SG4 predicts that TaNb$_2$Au$_3$ in No. 123 (using the TaNb$_2$Rh$_3$ cell parameters) has a DOS within ~0.2 eV of E$_F$ of 0.638 states/eV per atom.
HSE06 gives Pt$_3$Pd$_2$ in No. 164 (using the Pt$_3$Au$_2$ cell parameters) a DOS within ~0.2 eV of E$_F$ of 1.284 states/eV per atom.
r²SCAN+rVV10 predicts that AgInSn in No. 46 has a DOS within ~0.2 eV of E$_F$ of 0.387 states/eV per atom.
r2SCAN gives Ti$_3$Al$_5$ in No. 65 a DOS within ~0.2 eV of E$_F$ of 0.634 states/eV per atom.
r2SCAN gives TaAu$_5$ in No. 12 ((001) in-plane biaxial strain of +3%, no out-of-plane cell relaxation) a DOS within ~0.2 eV of E$_F$ of 0.444 states/eV per atom, a strain-induced change in total energy of 31.80 meV atom⁻¹ and a mean in-plane normal stress in the tension-positive convention of 8.684 GPa.
PBEsol predicts that KAgBiCl6 in C2 (remark: doubtful: the average over energy may be far from the value at the Fermi level itself, and can even change the other way) has a DOS within ~0.2 eV of E$_F$ of 0.599 states/eV per atom.
PBEsol gives quaternary Heusler CrFeCoGe in F-43m a DOS within ~0.2 eV of E$_F$ of 0.733 states/eV per atom, an average v$_F$ of 1.511 10⁵ m/s, a spin polarization P close to the Fermi level of 98.40 %, an isotropic shear modulus μ (Hill approximation) of 66.38 GPa, an E$_{VRH}$ of 182.4 GPa and an elastic stiffness c11 of 268.4 GPa.
r2SCAN gives CoFeSb in No. 129 a DOS within ~0.2 eV of E$_F$ of 0.344 states/eV per atom and a spin polarization P close to the Fermi level of -8.86 %.
r2SCAN gives LaZn$_2$Al$_2$ in No. 123 a DOS within ~0.2 eV of E$_F$ of 0.266 states/eV per atom, a Drude plasma energy ħω_p averaged over directions of 4.473 eV, a free-carrier plasma energy in the ab plane of 4.742 eV, a free-carrier plasma energy in the c direction of 3.878 eV, an orientation-averaged ρλ product of 19.36 10⁻¹⁶ Ω m² and a basal-plane ρλ of 17.24 10⁻¹⁶ Ω m².
PBEsol predicts that NbVN$_2$ in No. 44 (-1.2% uniaxial strain parallel to [001]) has a DOS within ~0.2 eV of E$_F$ of 0.148 states/eV per atom, an orientation-averaged ρλ product of 49.31 10⁻¹⁶ Ω m², a strain-induced change in total energy of 2.256 meV atom⁻¹, an applied uniaxial stress (σ > 0 for tension) of -6.264 GPa and an average v$_F$ of 2.892 10⁵ m/s.
r²SCAN+rVV10 gives Mo$_2$CrMn$_3$ in No. 166 (biaxial ε$_∥$ = +0.5%, (0001) plane) a DOS within ~0.2 eV of E$_F$ of 1.357 states/eV per atom, a strain-induced change in total energy of 0.903 meV atom⁻¹ and a mean in-plane normal stress in the tension-positive convention of 2.235 GPa.
PBEsol gives In4C3 in R-3m a DOS within ~0.2 eV of E$_F$ of 0.049 states/eV per atom, an isotropic shear modulus μ (Hill approximation) of 55.91 GPa, an E$_{VRH}$ of 142.9 GPa, an elastic stiffness c11 of 200.2 GPa, an elastic stiffness c12 of 92.83 GPa and an elastic stiffness c13 of 55.72 GPa.
PBEsol predicts that WPt$_3$ in No. 139 (P = 5 GPa) has a DOS within ~0.2 eV of E$_F$ of 0.681 states/eV per atom and an average v$_F$ of 4.290 10⁵ m/s.
WC predicts that MoRu$_3$Al$_2$ in No. 65 has a DOS within ~0.2 eV of E$_F$ of 0.360 states/eV per atom.
MVS predicts that RuNi$_2$Ge$_3$ in No. 123 has a DOS within ~0.2 eV of E$_F$ of 0.305 states/eV per atom.
PBEsol predicts that L12 Ti$_3$Al has a DOS within ~0.2 eV of E$_F$ of 0.970 states/eV per atom, a Drude plasma energy ħω_p averaged over directions of 3.263 eV and an orientation-averaged ρλ product of 12.56 10⁻¹⁶ Ω m².
LAK gives Hf$_2$NiAl$_3$ in No. 166 a DOS within ~0.2 eV of E$_F$ of 0.668 states/eV per atom.
HSE06 gives La$_2$Ga$_3$Ge in No. 25 a DOS within ~0.2 eV of E$_F$ of 0.309 states/eV per atom.
WC predicts that TiAuIn$_2$ in No. 123 (uniaxial strain ∥ [001]: -3.6%, transverse dimensions constant) has a DOS within ~0.2 eV of E$_F$ of 0.521 states/eV per atom and an average v$_F$ of 4.341 10⁵ m/s.
r²SCAN+SOC gives Ti$_3$Pt$_4$ in No. 139 (uniaxial strain ∥ [100]: +1.6%, transverse dimensions constant) a DOS within ~0.2 eV of E$_F$ of 0.704 states/eV per atom.
r2SCAN predicts that NiCu3 in Pm-3m has a DOS within ~0.2 eV of E$_F$ of 0.550 states/eV per atom, an average v$_F$ of 4.717 10⁵ m/s, a Drude plasma energy ħω_p averaged over directions of 6.233 eV and an orientation-averaged ρλ product of 7.909 10⁻¹⁶ Ω m².
OFR2 predicts that ScCu$_4$In in No. 216 (+2.4% uniaxial strain parallel to [001]) has a DOS within ~0.2 eV of E$_F$ of 0.108 states/eV per atom, a strain-induced change in total energy of 3.209 meV atom⁻¹ and an applied uniaxial stress (σ > 0 for tension) of 3.370 GPa.
AM05 gives Ca2AuSb in P4/mmm a DOS within ~0.2 eV of E$_F$ of 0.302 states/eV per atom and an average v$_F$ of 6.648 10⁵ m/s.
LDA (VWN) predicts that Fe$_3$Ga in No. 71 (-1% uniaxial strain parallel to [010]) has a DOS within ~0.2 eV of E$_F$ of 0.838 states/eV per atom, an average v$_F$ of 2.747 10⁵ m/s, a spin polarization P close to the Fermi level of -27.10 % and a largest local magnetic moment (spin contribution) of 2.263 μB. Experiment gives unstrained Fe3Ga (Fm-3m) an ordered moment of 2.5 μB (for Fe).
PBEsol predicts that BaSrPtZn in No. 160 has a DOS within ~0.2 eV of E$_F$ of 0.671 states/eV per atom, an isotropic shear modulus μ (Hill approximation) of 8.84 GPa, an E$_{VRH}$ of 23.54 GPa, an elastic stiffness c11 of 56.79 GPa, an elastic stiffness c12 of 32.58 GPa and an elastic stiffness c13 of 9.40 GPa.
PBEsol predicts that TaWRu$_4$ in No. 65 has a DOS within ~0.2 eV of E$_F$ of 1.105 states/eV per atom, an isotropic shear modulus μ (Hill approximation) of 68.48 GPa, an E$_{VRH}$ of 189.3 GPa, a polycrystalline Poisson's ratio ν (Hill average) of 0.382, a longitudinal sound velocity v$_l$ (polycrystalline) of 5.024 km/s and a polycrystalline shear wave velocity of 2.192 km/s.
rev-vdW-DF2 predicts that Sc3Pt2 in P-3m1 has a DOS within ~0.2 eV of E$_F$ of 0.552 states/eV per atom.
PBEsol gives W$_2$CoNi in No. 25 (using the W$_2$RuNi cell parameters) a DOS within ~0.2 eV of E$_F$ of 0.764 states/eV per atom and an average v$_F$ of 3.558 10⁵ m/s.
HISS predicts that MgScPtAu in No. 216 has a DOS within ~0.2 eV of E$_F$ of 0.384 states/eV per atom, an average v$_F$ of 10.33 10⁵ m/s, an isotropic shear modulus μ (Hill approximation) of 41.58 GPa, an E$_{VRH}$ of 111.6 GPa, an elastic stiffness c11 of 152.1 GPa and an elastic stiffness c12 of 100.4 GPa.
mBEEF predicts that Ir$_2$NiSi$_6$ in No. 164 (using the Co$_2$NiSi$_6$ cell parameters) has a DOS within ~0.2 eV of E$_F$ of 0.190 states/eV per atom.
rVV10 gives NbSnS$_2$Se$_2$ in No. 164 a DOS within ~0.2 eV of E$_F$ of 0.412 states/eV per atom, an isotropic shear modulus μ (Hill approximation) of 24.57 GPa, an E$_{VRH}$ of 61.50 GPa, an elastic stiffness c11 of 120.8 GPa, an elastic stiffness c12 of 32.57 GPa and an elastic stiffness c13 of 17.41 GPa.
rev-vdW-DF2 gives AgAlTe2 in Pmn21 a DOS within ~0.2 eV of E$_F$ of 0.034 states/eV per atom.